We ran r²SCAN on monoclinic In2Si2O7 (C2/m, No. 12) and found that its a-axis length is 6.657 Å, its b is 8.645 Å and its unit cell dimension c is 4.716 Å. As measured, In2Si2O7 (C2/m) has a = 6.626, b = 8.604, c = 4.707 Å (single crystal, 300 K, single-crystal X-ray diffraction, on the paper's own axes). When the (010) surface plane of monoclinic HgZn2SSe2 (Cm, No. 8) (8.0 Å film) is calculated with PBEsol, the conduction band minimum below the vacuum level is 4.2 eV. When tetragonal HfNb2Ga2 (P4/mbm, No. 127) is calculated with PBEsol, the lowest optical phonon frequency at Γ (imaginary shown as negative) is 89.96 cm-1. When the (101) surface plane of tetragonal AgCu9 (P4/mmm, No. 123) (10.2 Å film) is calculated with HSEsol, the WF is 4.4 eV. We ran PBEsol on NiCu5Al2 (P4/mmm) and found that its electronic DOS in a window of about ±0.4 eV centered on the Fermi energy is 0.375 states/eV per atom. When monoclinic CaYLi2Pb2 (C2/m, No. 12) is calculated with HSE06, the calculated bandgap energy is 0.0 eV. When the (010) surface of LaLu2AlO6 (Pmn21) (11.1 Å film) is calculated with SevenNet-0 (machine-learned potential), the surface energy γ is 0.6 J/m². We ran rev-vdW-DF2 on tantalum substituting for zirconium (site 1 of 2) in rhombohedral Zr4SnS8 (R-3m, No. 166) (1 in 8) (remark: doubtful: it includes the strain energy of another functional's geometry) and found that its substitutional energy is 2.0 eV. When Cr substituting for Co in TaCo2 (Fd-3m) (1 in 16) is calculated with optB88-vdW, the electronic DOS in a window of about ±0.4 eV centered on the Fermi energy is 1.367 states/eV per atom. We ran HSE06 on orthorhombic HfTi2N (Cmmm, No. 65) and found that its electronic DOS in a window of about ±0.2 eV centered on the Fermi energy is 0.299 states/eV per atom and its mean Fermi velocity ⟨vF⟩ is 4.842 10⁵ m/s. We ran WC on β-cristobalite SiO2 (I-42d, No. 122) and found that its calculated largest spacing between adjacent energy levels near the Fermi level is 6.802 eV and its calculated energy gap between occupied and unoccupied states is 6.802 eV. Experimentally, SiO2 (amorphous, fused silica) has a band gap of 9.0 eV (298 K). When the (001) surface of Co5Se8 (F-43m) (14.5 Å film) is calculated with PBEsol, the WF is 5.1 eV. When a neutral aluminum-on-rhodium antisite in orthorhombic RhCu2Al4 (Cmmm, No. 65) (42-atom cell) is calculated with r2SCAN+D3(BJ)-ATM, the electronic DOS in a window of about ±0.4 eV centered on the Fermi energy is 0.188 states/eV per atom. When manganese substituting for chromium in tetragonal LaCr2Si2C (P4/mmm, No. 123) (1 in 8) is calculated with r²SCAN, the electronic DOS in a window of about ±0.4 eV centered on the Fermi energy is 0.504 states/eV per atom, the degree of spin polarisation around EF is -1.64 %, the cell spin magnetic moment is 9.389 Bohr magnetons and the largest local spin magnetic moment μ_spin is 1.699 Bohr magnetons. We ran r²SCAN on a sheet of MoTlOCl4 and found that its conduction band minimum below the vacuum level is 5.4 eV. When the (001) surface plane of orthorhombic Mn3P (Cmcm, No. 63) (6.9 Å film) is calculated with r2SCAN+rVV10 (remark: not the ground state; doubtful: it includes the strain energy of another functional's geometry), the surface energy γ is 1.5 J/m².